Simulation summary

VTiSi (space group F$\bar{4}$3m, no. 216) by DFT (PBE) -> mean density of states in a window of roughly ±0.2 eV centred on E$_F$ 1.065 states/eV per atom, mean Fermi velocity ⟨v$_F$⟩ 3.307 10⁵ m/s, spin polarisation in the vicinity of the Fermi level -29.61 %, maximum local spin moment 1.987 Bohr magnetons
HfZr$_2$Se$_6$ (space group P$\bar{3}$m1, no. 164) by DFT (PBE) -> E$_{form}$ -1.00 eV/atom
Ge$_2$ZnO$_3$ (space group P4mm, no. 99) by HSE06@PBE -> calculated energy gap 1.98 eV
Zr$_2$TiMoS$_8$ (space group P2/m, no. 10), +2% uniaxial deformation along [100] by rev-vdW-DF2 -> longest Mo–X distance (X = first-shell neighbor) 2.471 angstrom, mean transverse strain ε$_{trans}$ -0.337 %
Na2MoO4 (space group Fd-3m) by DFT-LDA -> volume per atom 12.7 Å³/atom; vs expt.: volume 13.50 Å³/atom (298 K, diffraction)
ZrTi$_2$N$_3$ (space group Immm, no. 71), (001)-plane biaxial strain: +0.5% by r2SCAN+rVV10 -> mean density of states in a window of roughly ±0.2 eV centred on E$_F$ 0.415 states/eV per atom
Mn3RhN (space group Pm-3m), +3.6% biaxial strain in the (001) plane, other dimensions held by r2SCAN meta-GGA (remark: doubtful) -> mean density of states in a window of roughly ±0.2 eV centred on E$_F$ 1.447 states/eV per atom
Ca$_2$ZrSnO$_6$ (space group P4/mmm, no. 123) by AM05 (remark: doubtful) -> directionally averaged hole effective mass (harmonic mean) 1.186 mₑ
Y$_3$Sc$_3$InN$_7$ (space group R3m, no. 160) by DFT (PBE) -> lattice parameter a 3.347 angstrom, c-axis lattice parameter 56.73 angstrom, ρ 5.562 g/cm3, ⟨d$_{NN}$⟩ 2.342 angstrom
Ga$_3$Al$_5$N$_8$ (space group Cm, no. 8), (001)-plane biaxial strain: -1.5% by HSE06@PBE -> calculated energy gap 4.72 eV
ZrTa$_2$Ge$_2$Si$_4$ (space group C2, no. 5) by r2SCAN meta-GGA (remark: doubtful: it includes the strain energy of another functional's geometry) -> E$_{form}$ -0.40 eV/atom
MnMoGe2 (space group P21) by MACE-MPA-0 (machine-learned potential) -> volume per atom 14.9 Å³/atom
Mg$_2$CdZnS$_4$ (space group R$\bar{3}$m, no. 166) by DFT (PBEsol) (remark: without LO-TO splitting) -> highest phonon wavenumber at q = 0 (without LO–TO splitting) 373 1/cm
GeSi$_2$O$_6$ (space group C222, no. 21), (001)-plane biaxial strain: +1.5% by DFT (PBEsol) -> strain energy E$_s$ 2.182 meV/atom, half-trace of the in-plane stress tensor (compression negative) 1.745 GPa
Ga$_2$AlP$_3$ (space group I$\bar{4}$m2, no. 119) by DFT (PBEsol) (remark: doubtful) -> conduction-band effective mass 0.35 mₑ
ZrCuPb$_2$ (space group P4/nmm, no. 129) by DFT (PBEsol) (remark: without LO-TO splitting) -> highest phonon wavenumber at q = 0 (without LO–TO splitting) 165 1/cm
CsCl-type TiRu, pressure: 3 GPa by DFT (PBE) -> mean density of states in a window of roughly ±0.2 eV centred on E$_F$ 0.271 states/eV per atom, mean Fermi velocity ⟨v$_F$⟩ 6.450 10⁵ m/s, free-carrier plasma energy averaged over all directions 4.812 eV, ρ$_{0λ}$ averaged over transport directions 15.13 10⁻¹⁶ Ω m²
Cs$_2$CuBiCl$_6$ (space group P4/mmm, no. 123) by DFT (PBEsol) -> volume per atom 29.0 Å³/atom
wurtzite AlN (space group P63mc), +0.75% biaxial strain in the (0001) plane by DFT (PBE) (remark: without LO-TO splitting) -> highest phonon wavenumber at q = 0 (without LO–TO splitting) 702 1/cm; vs expt.: AlN (F-43m): highest zone-centre phonon 646 cm⁻¹ (film, infrared spectroscopic ellipsometry)
HfGeO4 (space group C2/m) by r2SCAN meta-GGA -> conduction-band effective mass 0.48 mₑ
BiVTe4 (space group P2/m), -2.4% biaxial strain in the (001) plane by DFT (PBE) -> calculated energy gap 0.00 eV
FeInO$_3$ (space group R32, no. 155) by DFT (PBEsol) (remark: not the ground state) -> maximum local spin moment 3.782 Bohr magnetons
Pd$_6$GeBi (space group R$\bar{3}$m, no. 166), (0001)-plane biaxial strain: -1.5% by r2SCAN meta-GGA -> calculated energy gap 0.00 eV
FePdPt2 (space group I4/mmm) by EAM (force field) -> volume per atom 13.9 Å³/atom